Q: What does DFT-HSE06 give for Sr-åkermanite (Sr2MgSi2O7) (space group P-421m)?
A: The calculated smallest direct band-gap energy Eg,dir is 6.63 eV and the calculated band gap with SOC is 6.33 eV.
Experimentally, Sr2MgSi2O7 (P-421m) has an optical gap of 7.0 eV (roughly, between 10 K and room temperature, from the excitation spectra of Eu²⁺).